Computed values

Within WC, CuAu-ordered InGaSb2 (P-4m2, No. 115) (remark: doubtful) is found to have an elastic Debye temperature θ_D of 210.6 K. Within DFT (r2SCAN), InAl2As3 (P3m1, No. 156) is found to have an elastic Debye temperature θ_D of 336.0 K. InGa2As2Sb (Imm2) was studied in PET-OMat-S (machine-learned potential), where its elastic Debye temperature θ_D equals 252.2 K. CuAu-ordered GaAlN2 (P-4m2) was studied in r2SCAN+rVV10, where its elastic Debye temperature θ_D equals 751.5 K. SiC (carborundum) (P3m1, No. 156) was studied in GFN1-xTB (tight binding), where its elastic Debye temperature θ_D equals 995.7 K. As measured, SiC (3-layer polytype, F-43m) has a Debye temperature of 1110 K (calorimetric, T→0 limit from published cryogenic heat capacities). HfNbC2 (P4/mmm) was studied in vdW-DF, where its elastic Debye temperature θ_D equals 621.7 K. HgPbS2 (P4/mmm, No. 123) was studied in DFT (PBEsol), where its elastic Debye temperature θ_D equals 201.6 K. Within GFN1-xTB (tight binding), Ge3C (P63mc, No. 186) is found to have an elastic Debye temperature θ_D of 313.6 K. AgCuAl (P3m1, No. 156) was studied in DFT (PBEsol), where its elastic Debye temperature θ_D equals 313.2 K. Within DFT (PBE), MgInAlO4 (R3m) is found to have an elastic Debye temperature θ_D of 551.1 K. Within DFT (PBE), Ca3Mg3N4 (P2/m) is found to have an elastic Debye temperature θ_D of 518.9 K. Within PET-MAD-S 1.6 (machine-learned potential), In4PAs3 (Amm2) is found to have an elastic Debye temperature θ_D of 237.7 K. Within DFT (PBE), GaNbC2 (P63mc, No. 186) is found to have an elastic Debye temperature θ_D of 446.4 K. B5P2As2Sb (Imm2) was studied in GFN1-xTB (tight binding), where its elastic Debye temperature θ_D equals 682.1 K. Within DFT (PBEsol), 2H-gold is found to have an elastic Debye temperature θ_D of 164.3 K. Measurements on Au (3-layer polytype, Fm-3m) find a Debye temperature of 170 K (calorimetric, Debye curve fitted where Cm = half of 3R). InGa2N3 (P63mc) was studied in DFT (PBEsol), where its elastic Debye temperature θ_D equals 502.5 K.